DFT results

At the DFT (r2SCAN) level, trigonal CdHg2SeTe2 (space group P3m1) (remark: without LO-TO splitting) shows a highest zone-center phonon of 164 cm⁻¹.
At the DFT (r2SCAN) level, tetragonal ordered Nb0.75Ta0.25Mo (space group P4/mmm) (remark: without LO-TO splitting) shows a highest zone-center phonon of 259 cm⁻¹.
According to DFT (r2SCAN), monoclinic Ba2LaTaO6 (space group C2/m) (under an applied pressure of 10 GPa) (remark: without LO-TO splitting) has a highest zone-center phonon of 838 cm⁻¹.
At the PET-OMat-S+D3(BJ) (machine-learned potential) level, 3R-silver indium oxide (-3% axial strain in the [11-20] direction) (remark: without LO-TO splitting) shows a highest zone-center phonon of 587 cm⁻¹. When unstrained AgInO2 (3-layer polytype, R-3m) is measured, the highest zone-centre phonon is 614 cm⁻¹ (powder, Raman).
According to DFT (PBEsol), hexagonal Ti2Ge (space group P6_3/mmc) (remark: without LO-TO splitting) has a highest zone-center phonon of 314 cm⁻¹.
At the DFT (PBEsol) level, Sn4CdPbS2Te4 (space group Cm) (remark: without LO-TO splitting) shows a highest zone-center phonon of 188 cm⁻¹.
At the PET-OMat-S (machine-learned potential) level, tetragonal TiAuAg2 (space group I4/mmm) (remark: without LO-TO splitting) shows a highest zone-center phonon of 210 cm⁻¹.
At the DFT (r2SCAN) level, hexagonal Ca2AgCuAs2 (space group P-6m2) (remark: without LO-TO splitting) shows a highest zone-center phonon of 241 cm⁻¹.
According to DFT (r2SCAN), Ga2Al3PSb4 (space group R3m) (+3% shear strain between [0001] and [11-20]) (remark: without LO-TO splitting) has a highest zone-center phonon of 419 cm⁻¹.
According to DFT-LDA, CaSnI4 (space group C2/m) (remark: without LO-TO splitting) has a highest zone-center phonon of 205 cm⁻¹.
At the hybrid DFT (HSE06) level, ScCu2Al (space group Fm-3m) (remark: without LO-TO splitting) shows a highest zone-center phonon of 281 cm⁻¹.
According to hybrid DFT (HSE06), La3AuZn2 (space group P4/mmm) (remark: without LO-TO splitting) has a highest zone-center phonon of 118 cm⁻¹.
According to PET-OMat-S+D3(BJ) (machine-learned potential), monoclinic Sn7GeAs8Se8 (space group P2) (under an applied pressure of 2 GPa) (remark: without LO-TO splitting) has a highest zone-center phonon of 281 cm⁻¹.
At the SOGGA11 level, cubic SrMgIn2 (space group Fm-3m) (remark: without LO-TO splitting) shows a highest zone-center phonon of 128 cm⁻¹.
According to DFT (PBEsol), AlB2-type ZrB2 (space group P6/mmm) (-0.8% uniaxial strain along [1-100]) (remark: without LO-TO splitting) has a highest zone-center phonon of 810 cm⁻¹.
According to DFT (r2SCAN), monoclinic Ag4TiTe3S (space group Cm) (remark: without LO-TO splitting) has a highest zone-center phonon of 371 cm⁻¹.